Computed values

compound, symmetry, system, method, remark, result, expt.
SrSiV2O8, P-3, "neutral Cu interstitial, 36 atoms/cell", HSE, -, calculated widest band gap in the vicinity of the Fermi level 2.422 eV; calculated E_LUMO − E_HOMO 0.057 eV; net spin magnetisation per cell 1 μ_B; largest local spin magnetic moment μ_spin 0.360 μ_B, -
Y2ZrO5, C2/c, -, B1WC, -, calculated widest band gap in the vicinity of the Fermi level 5.783 eV; calculated E_LUMO − E_HOMO 5.783 eV, -
Zn4SeTe3, P-43m, "neutral Te antisite on the Se site, 32 atoms/cell", r²SCAN, -, calculated widest band gap in the vicinity of the Fermi level 1.672 eV; calculated E_LUMO − E_HOMO 1.672 eV, -
NaBaAgSnS4, I-4, -, AM05, -, calculated widest band gap in the vicinity of the Fermi level 1.187 eV; calculated E_LUMO − E_HOMO 1.187 eV, -
In4Se3S, Pmm2, "Sn-on-In substitution (site 4 of 4), 1 of 16 replaced", r2SCAN+D3(BJ), "doubtful: the moment doesn't fit the electron count, so bands are partly filled on this k-mesh", calculated widest band gap in the vicinity of the Fermi level 0.349 eV; calculated E_LUMO − E_HOMO 0.000 eV, -
KYGeS4, P2_1, "neutral S vacancy defect (site 1 of 4), 28 atoms/cell", r²SCAN, -, calculated widest band gap in the vicinity of the Fermi level 2.417 eV; calculated E_LUMO − E_HOMO 2.417 eV, undoped KYGeS4 (P21): band gap = 3.15 eV
Ac2PH2Br, P-3m1, "Se-on-Br substitution, 1 of 4 replaced", r2SCAN+D3(BJ)-ATM+SOC, -, calculated widest band gap in the vicinity of the Fermi level 1.963 eV; calculated E_LUMO − E_HOMO 0.000 eV, -
Pb7S5SeTe, Imm2, "P-on-S substitution (site 5 of 5), dopant: P, 20%", HSE, -, calculated widest band gap in the vicinity of the Fermi level 0.359 eV; calculated E_LUMO − E_HOMO 0.000 eV, -
Ga4PAs3, Pm, "neutral As antisite on the P site (site 2 of 2), 32 atoms/cell", r²SCAN, -, calculated widest band gap in the vicinity of the Fermi level 1.252 eV; calculated E_LUMO − E_HOMO 1.252 eV, "Ga4PAs3 (alloy, F-43m): band gap = 1.72 eV (film, photoluminescence)"
CaAlTaO5, C2/c, -, mBJ, -, calculated widest band gap in the vicinity of the Fermi level 5.313 eV; calculated E_LUMO − E_HOMO 5.313 eV, -
InAl2As3, P3m1, "P substituting for As (site 2 of 6), 1 in 24", HSE, -, calculated widest band gap in the vicinity of the Fermi level 1.660 eV; calculated E_LUMO − E_HOMO 1.660 eV, -
ZnBi2O4, C2/m, "Pb substituting for Bi, 1 in 8", HSE, doubtful: the cell's symmetry or starting geometry may have kept it from a lower structure, calculated widest band gap in the vicinity of the Fermi level 2.563 eV; calculated E_LUMO − E_HOMO 0.000 eV, -
Ta2O5, Cmmm, -, LAK, -, calculated widest band gap in the vicinity of the Fermi level 2.906 eV; calculated E_LUMO − E_HOMO 2.906 eV, Ta2O5 (phase not stated): band gap = 4.2 eV (300 K)
RbYTl2Cl6, R3, "neutral Y self-interstitial, 30 atoms/cell", HSE, -, calculated widest band gap in the vicinity of the Fermi level 3.100 eV; calculated E_LUMO − E_HOMO 0.556 eV; net spin magnetisation per cell 1 μ_B; largest local spin magnetic moment μ_spin 0.202 μ_B, -
Cu3Nb2O8, P-1, -, GW (G₀W₀@r2SCAN), not the ground state, calculated widest band gap in the vicinity of the Fermi level 2.716 eV; calculated E_LUMO − E_HOMO 2.716 eV, "Cu3Nb2O8 (P-1): band gap = 2.5 eV (film, 145 nm, 295 K, UV-vis absorption edge)"
Rb2Ag2ZrSe2Te2, C2, -, DD-r2SCANH, -, calculated widest band gap in the vicinity of the Fermi level 3.099 eV; calculated E_LUMO − E_HOMO 3.099 eV, -